Simulation summary

monoclinic F8 I1 O2 Sb1 [P21/c, monoclinic], pressure: 4 GPa by r2SCAN+D3(BJ) -> unit-cell edge length a 5.203 angstrom, b 9.407 angstrom, unit-cell edge length c 11.81 angstrom, volumetric mass density 5.045 g/cm³, mean distance to the closest neighbouring atom 1.834 angstrom, shortest bond length from F to its first coordination sphere 1.819 angstrom; vs observed: F8 I1 O2 Sb1 (P21/c): a = 5.72, b = 9.96, c = 12.56 Å (single crystal, single-crystal X-ray diffraction, on the paper's own axes)
hexagonal Ge2 Ni3 Si1 Zr3 [P-62m, hexagonal] by DFT-PBEsol -> computed E_gap 0.00 eV
trigonal P1 Sb2 Sc4 Si1 [P-3m1, trigonal] by DFT (r2SCAN) -> bulk modulus K 79 GPa
triclinic C12H12Cl4N2Pt [P-1, triclinic] by DFT-PBEsol (remark: doubtful: it includes the strain energy of another functional's geometry) -> formation energy per atom -0.19 eV/atom
rhombohedral Mg1 Pb4 S3 Se2 [R3m, rhombohedral] by HSE12 -> electron effective mass m* 0.87 m_e
tetragonal La2 P3 Pd4 [I-4m2, tetragonal] by hybrid DFT (HSE06) -> bulk modulus K 129 GPa
orthorhombic Pt1 Si1 Ta1 [Pnma, orthorhombic], biaxially strained by +0.75% in the (001) plane by MACE-MPA-0 (machine-learned potential) -> strain-induced change in total energy 2.015 meV atom⁻¹, mean in-plane stress (negative in compression) 2.797 GPa
trigonal Ag3 Au3 In5 Sn1 [P3m1, trigonal] by hybrid DFT (HSE06) -> formation energy per atom -0.06 eV/atom
rhombohedral Pb3 S1 Te3 Zn1 [R3m, rhombohedral] by hybrid DFT (HSE06) -> bulk modulus K 27 GPa
tetragonal Fe1 Ni1 Pd2 [P4/mmm, tetragonal] by EAM (force field) -> V/N 13.3 Å³/atom
Ba3CaTa4Ir4 [I4mm] by DFT (r2SCAN) -> unit-cell edge length a 6.410 angstrom, unit-cell edge length c 15.64 angstrom, volumetric mass density 10.05 g/cm³, mean distance to the closest neighbouring atom 2.881 angstrom, shortest bond length from Ta to its first coordination sphere 2.561 angstrom, largest Ta–ligand distance in the first coordination shell 2.586 angstrom
monoclinic Hf2 La2 O9 Si1 [C2/m, monoclinic], same cell size and shape as La2Ti2SiO9 by evGW@r2SCAN -> computed lowest direct bandgap 6.785 eV
ZnCdHg4S2Se4 [Cm] by PBEsol+D3(BJ) -> computed E_gap 0.00 eV
orthorhombic Ni2 Pd3 Ru4 [Immm, orthorhombic] by DFT (r2SCAN) -> formation energy per atom 0.18 eV/atom
monoclinic ordered MgS0.5Te0.5 [Cm, monoclinic] by hybrid DFT (HSE06) -> formation energy per atom -1.22 eV/atom
monoclinic C16 F8 I2 [P21/c, monoclinic] by r2SCAN+D3(BJ)-ATM -> electron effective mass m* 2.58 m_e
β-quartz SiO2, under uniaxial strain of -0.8% in the [0001] direction by DFT-PBEsol -> strain-induced change in total energy 0.270 meV atom⁻¹, axial stress under uniaxial loading (tensile positive) -0.778 GPa
Ca1 O1, biaxially strained by -1.2% in the (110) plane by rigid-ion Morse (force field) -> strain-induced change in total energy 2.775 meV atom⁻¹, mean in-plane stress (negative in compression) -2.775 GPa
Rb2ScSbS4 [P2/m] by DFT (r2SCAN) -> ΘD (elastic) 312.1 K
rhombohedral Al1 B1 Ga3 Sb5 [R3m, rhombohedral], biaxially strained by +2% in the (0001) plane by DFT (r2SCAN) -> unit-cell edge length a 4.309 angstrom, unit-cell edge length c 51.66 angstrom, volumetric mass density 5.132 g/cm³, mean distance to the closest neighbouring atom 2.570 angstrom, shortest bond length from Ga to its first coordination sphere 2.646 angstrom, largest Ga–ligand distance in the first coordination shell 2.649 angstrom
Mo2Co2Al [Immm] by SevenNet-0 (machine-learned potential) (remark: without LO-TO splitting) -> maximum zone-center phonon frequency (no LO-TO splitting) 384 cm-1
zinc-blende CoN by DFT (r2SCAN) (remark: doubtful: two programs disagree under PBEsol) -> refractive index at 589 nm 2.410, k at 193 nm 1.613
orthorhombic Au10 Pd1 W2 Zn3 [Amm2, orthorhombic], biaxially strained by -0.5% in the (001) plane by DFT-PBEsol -> V/N 16.0 Å³/atom
ST12 Ge, biaxially strained by +0.5% in the (001) plane by MACE-MPA-0 (machine-learned potential) -> V/N 22.1 Å³/atom; vs observed: unstrained Ge (P43212): volume = 20.45 Å³/atom (diffraction)